cesium heptafluorotungstate(VI) in R3m, no. 160 by PBE => calculated minimum direct band gap 4.32 eV
V<sub>2</sub>AgSe<sub>4</sub> in I4<sub>1</sub>/amd, no. 141 by r2SCAN+rVV10 => magnetic moment per atom 0.45 μ_B/atom
spinel copper cobaltite by PBE => mean atomic volume 9.6 A^3/atom
strontium metaborate in Aea2, no. 41 by r2SCAN+rVV10 => modulus of rigidity 40 GPa, Young's modulus of elasticity 102 GPa
europium trifluoride in P6<sub>3</sub>/m, no. 176 by r2SCAN => calculated density 6.04 g/cm^3, energy above the convex hull of competing phases 26 meV/atom, E<sub>coh</sub> 5.17 eV atom⁻¹ [experiment: EuF3 (Pnma): density = 6.79 g/cm³]
Na3Cu2FeO6 in C2/m by r2SCAN+U => enthalpy of formation -1.39 eV atom⁻¹
PtCoO<sub>3</sub> in C2/m, no. 12 by r2SCAN+U => magnetic moment per atom 0.00 μ_B/atom
CoMnO<sub>4</sub>H in P2<sub>1</sub>, no. 4, pH: 13 by a Pourbaix diagram (r2SCAN+U, with tabulated energies of ions and oxides) => thermodynamic driving force for aqueous decomposition at pH 13 and a potential of 1.23 V 0.03 eV atom⁻¹, dissolved plus gaseous atom fraction on an O- and H-free basis (pH = 13, E = 1.23 V) 0.0 %, Pilling–Bedworth ratio for the O-containing solids formed at pH 13 and 1.23 V 0.9
NaCdOF in P4/nmm by r2SCAN => calculated density 5.57 g/cm^3, energy above the convex hull of competing phases 39 meV/atom, E<sub>coh</sub> 3.53 eV atom⁻¹
magnesium sulphide in F-43m, no. 216 by r2SCAN+rVV10 => calculated density 2.08 g/cm^3, energy above the convex hull of competing phases 58 meV/atom, E<sub>coh</sub> 4.09 eV atom⁻¹ [experiment: MgS (Fm-3m): density = 2.66 g/cm³ (calculated from X-ray cell), cohesive energy = 185 kcal/mol (six-coordinate structure)]
MgAlGe in P4/nmm by PBE => magnetic moment per atom 0.00 μ_B/atom
AcNaCs<sub>2</sub>Cl<sub>6</sub> in Fm-3m, no. 225 by r2SCAN+rVV10 => magnetic moment per atom 0.00 μ_B/atom
HfMnSi in P-62m by r2SCAN => enthalpy of formation -0.72 eV atom⁻¹
AlGeMoO<sub>6</sub> in Cmmm, no. 65 by r2SCAN+U => magnetic moment per atom 0.00 μ_B/atom
PdFe<sub>13</sub>Pr<sub>6</sub> in I4/mcm, no. 140 by r2SCAN => enthalpy of formation -0.03 eV atom⁻¹
SnRb<sub>2</sub>GeF<sub>6</sub> in Pm, no. 6 by rev-vdW-DF2 => mean atomic volume 21.2 A^3/atom